Simulation summary

Q: What does DFT-PBE give for rock-salt tin monoarsenide (Fm$\bar{3}$m)?
A: The incompressibility is 64 GPa.

Task: estimate the DFT-PBE result for CLa$_{3}$Pb (Pm$\bar{3}$m).
Answer: incompressibility 60 GPa

Q: What does SevenNet-l3i5 (machine-learned potential) give for K$_{2}$NbO$_{6}$Sb (Fm$\bar{3}$m)?
A: The incompressibility is 168 GPa.

Task: estimate the PET-OMat-S (machine-learned potential) result for Al$_{2}$Ga$_{2}$Ni$_{7}$ (P$\bar{6}$m2).
Answer: incompressibility 153 GPa

Task: estimate the MACE-MPA-0 (machine-learned potential) result for HfTa3C2As2 (P3m1).
Answer: incompressibility 227 GPa

Task: estimate the DFT-PBE result for PbSnO3 (Pm-3m) (on the lattice of PbTiO3).
Answer: incompressibility 234 GPa

Q: What does DFT-PBEsol give for AlN$_{6}$Sc$_{5}$ (C2/m)?
A: The incompressibility is 217 GPa.

Task: estimate the MACE-MPA-0 (machine-learned potential) result for CN$_{2}$Ta$_{2}$Ti (Pm).
Answer: incompressibility 244 GPa

Q: What does DFT (r2SCAN) give for α-quartz GeO2 (P3221)?
A: The incompressibility is 41 GPa.
In the lab, it shows a bulk modulus of 42 GPa (single crystal, from measured single-crystal elastic constants).

Task: estimate the PET-OMAD-S (machine-learned potential) result for CGaLi (F$\bar{4}$3m).
Answer: incompressibility 127 GPa

Q: What does DFT-PBEsol give for Ga$_{4}$InP$_{5}$ (I$\bar{4}$)?
A: The incompressibility is 80 GPa.

Task: estimate the DFT (r2SCAN) result for C$_{2}$HfZr (P4/mmm).
Answer: incompressibility 241 GPa

Task: estimate the SevenNet-0 (machine-learned potential) result for ZrSnSe4 (I-4).
Answer: incompressibility 6 GPa

Task: estimate the rVV10 result for TaTe$_{4}$W (P$\bar{3}$m1).
Answer: incompressibility 39 GPa

Task: estimate the PET-OMat-S (machine-learned potential) result for CoFeNiPt (Pmmm).
Answer: incompressibility 178 GPa

Q: What does DFT (LDA) give for As$_{3}$In$_{4}$Sb (P$\bar{4}$3m)?
A: The incompressibility is 56 GPa.

Task: estimate the SevenNet-0 (machine-learned potential) result for Pd2PtNiSi4 (Pm).
Answer: incompressibility 145 GPa

Task: estimate the DFT (LDA) result for BaO$_{6}$PbZr$_{2}$ (Pmm2).
Answer: incompressibility 156 GPa

Q: What does SevenNet-0 (machine-learned potential) give for Ag$_{2}$PdSn (Pm)?
A: The incompressibility is 78 GPa.

Task: estimate the WC result for mercury(II) telluride (HgTe) (F$\bar{4}$3m).
Answer: incompressibility 42 GPa
Measurements on it find a bulk modulus of 42.3 GPa.

Q: What does DFT (LDA) give for Ni (Fm-3m)?
A: The incompressibility is 265 GPa.
Experimentally, it has a bulk modulus of 183 GPa (isothermal).

Task: estimate the DFT (LDA) result for vacancy-ordered double perovskite Cs2MoCl6 (Fm-3m).
Answer: incompressibility 21 GPa

Task: estimate the MACE-MPA-0 (machine-learned potential) result for N$_{8}$Si$_{3}$Zr$_{3}$ (P$\bar{6}$).
Answer: incompressibility 101 GPa

Task: estimate the DFT-PBE result for germanium (Ge).
Answer: incompressibility 54 GPa
Experimentally, Ge (Fd-3m) has a bulk modulus of 76.8 GPa.